{"compound": "InAl5Sb6", "space_group": "Pm", "system": "-0.5% biaxial strain in the (001) plane", "method": "HSE06@PBE", "calculated band gap [eV]": 1.60}
{"compound": "ZnCd3Se3Te", "space_group": "Pm", "method": "Stillinger-Weber (force field)", "bulk modulus [GPa]": 55}
{"compound": "ordered Ga0.5Al0.5Bi", "space_group": "Aem2", "method": "DFT (PBEsol)", "energy of formation [eV/atom]": 0.09}
{"compound": "Co8HfMg3", "space_group": "P3m1", "method": "DFT (r2SCAN)", "remark": "doubtful: it includes the strain energy of another functional's geometry", "energy of formation [eV/atom]": -0.08}
{"compound": "double perovskite MoFeSr2O6", "space_group": "I4/m", "measured": "saturation moment per atom = 0.325 μB (tetragonal double perovskite, 100 K, 11.69% Fe/Mo antisite defects)", "method": "mBEEF", "net moment [μB/atom]": 0.40}
{"compound": "Ru11Si5", "space_group": "Pm-3m", "method": "MS-PBEl", "remark": "doubtful: it includes the strain energy of another functional's geometry", "energy of formation [eV/atom]": -0.18}
{"compound": "Rh7Ti", "space_group": "Fm-3m", "system": "(110)-plane biaxial strain: +1%", "method": "MS-B86bl", "remark": "doubtful: the k-mesh, or the interpolation on it, may be too coarse", "density of states within about 0.2 eV of the Fermi level [states/eV per atom]": 0.844}
{"compound": "BSiSbN4", "space_group": "R3", "method": "RPA@r²SCAN", "energy of formation [eV/atom]": -0.31}
{"compound": "Al2WTi3", "space_group": "P4/mmm", "method": "DFT-LDA", "density of states within about 0.2 eV of the Fermi level [states/eV per atom]": 0.665}
{"compound": "NaCs2P", "space_group": "P63/mmc", "method": "DFT (PBEsol)", "elastic constant C13 [GPa]": 8.06, "elastic constant C33 [GPa]": 5.13, "elastic constant C44 [GPa]": 9.49, "Poisson's ratio (Hill average)": 0.225, "longitudinal speed of sound in a polycrystal [km/s]": 2.150, "transverse speed of sound in a polycrystal [km/s]": 1.281}
{"compound": "Fe5Ir", "space_group": "Amm2", "system": "+0.75% shear strain between [100] and [001]", "method": "HSEsol", "density of states within about 0.2 eV of the Fermi level [states/eV per atom]": 0.470, "spin polarisation near the Fermi level [%]": -39.64}
{"compound": "Cd3SbCl3", "space_group": "Pm-3m", "system": "using the Cd3SbBr3 cell parameters", "method": "SCAN", "density of states within about 0.2 eV of the Fermi level [states/eV per atom]": 0.086}
{"compound": "ZnCr", "space_group": "P4/nmm", "method": "MACE-MPA-0 (machine-learned potential)", "bulk modulus [GPa]": 77}
{"compound": "C4H10F4GeS2", "space_group": "P21/c", "measured": "volume = 10.28 Å³/atom (120 K, diffraction)", "method": "SevenNet-0+D3(BJ) (machine-learned potential)", "volume [Å³/atom]": 10.1}
{"compound": "C5FeS5", "space_group": "C2/c", "system": "pressurized to 6 GPa", "method": "HSE12", "calculated smallest direct gap [eV]": 2.442, "hole mass (harmonic mean over directions) [m_e]": 1.256}
{"compound": "BePb2STe2", "space_group": "I4/mmm", "method": "hybrid DFT (HSE06)", "calculated smallest direct gap [eV]": 1.859}
{"compound": "C7H8Cl2O4", "space_group": "C2", "system": "pressurized to 4 GPa", "measured": "C7H8Cl2O4 (C2) at ambient pressure: volume = 11.42 Å³/atom (100 K, diffraction)", "method": "rVV10", "volume [Å³/atom]": 9.3}
{"compound": "Al5Ti4Pt", "space_group": "P4/m", "system": "+1.2% uniaxial deformation along [001]", "method": "vdW-DF-C09", "density of states within about 0.2 eV of the Fermi level [states/eV per atom]": 0.598}
{"compound": "Cd2MgSSe2", "space_group": "Cmc21", "method": "DFT (r2SCAN)", "mean electron mass [m_e]": 0.17}
{"compound": "AlGaY2N4", "space_group": "C2/m", "system": "-1% uniaxial deformation along [010]", "method": "hybrid DFT (HSE06)", "calculated band gap [eV]": 2.16}
{"compound": "Al2SnO4", "space_group": "Cmcm", "method": "SevenNet-l3i5+D3(BJ) (machine-learned potential)", "energy of formation [eV/atom]": -2.29}
{"compound": "NbW3S3Se5", "space_group": "P3m1", "method": "HSE06+D3(BJ)", "density of states within about 0.4 eV of the Fermi level [states/eV per atom]": 0.165}
{"compound": "Ti3MgC", "space_group": "Pm-3m", "method": "PET-MAD-S 1.6 (machine-learned potential)", "lowest optical phonon at the zone centre (negative if imaginary) [cm⁻¹]": 221.1}
{"compound": "Sn2Cu2YCa", "space_group": "P-3m1", "method": "PET-MAD-S 1.6 (machine-learned potential)", "volume [Å³/atom]": 22.6}
{"compound": "Ga4Ni2LuDy", "space_group": "Amm2", "method": "MACE-MPA-0 (machine-learned potential)", "remark": "not the ground state", "bulk modulus [GPa]": 92}
{"compound": "Cu6Ni5Mn", "space_group": "Immm", "method": "DFT (r2SCAN)", "net moment [μB/atom]": 0.50}
{"compound": "SbS2", "space_group": "Pa-3", "method": "rev-vdW-DF2", "volume [Å³/atom]": 22.8}
{"compound": "ordered Si1.5Ge0.5C", "space_group": "C222", "system": "pressurized to 6 GPa", "method": "DFT (PBEsol)", "density of states within about 0.4 eV of the Fermi level [states/eV per atom]": 0.124}
{"compound": "Au4Ni", "space_group": "Immm", "system": "using the PdAu4 cell parameters", "method": "LDA (VWN)", "density of states within about 0.2 eV of the Fermi level [states/eV per atom]": 0.623}
{"compound": "Pt7Co3", "space_group": "C2/m", "method": "PBEsol+DMFT", "largest lasting moment of a d shell in the paramagnet [μB]": 1.571, "largest instantaneous moment of a d shell [μB]": 1.896, "mass enhancement of the quasiparticles": 2.917}
{"compound": "BaWN3", "space_group": "C2/m", "method": "rMGGAC", "calculated smallest direct gap [eV]": 1.609}
{"compound": "AlCu2Rh2Ti3", "space_group": "Pmm2", "system": "(001)-plane biaxial strain: +0.8%", "method": "DFT (r2SCAN)", "lattice constant a [Å]": 4.377, "lattice constant b [Å]": 4.446, "lattice constant c [Å]": 6.021, "density [g/cm³]": 7.134, "mean distance to the nearest neighbour [Å]": 2.502, "shortest distance from Ti to its first shell of neighbours [Å]": 2.471}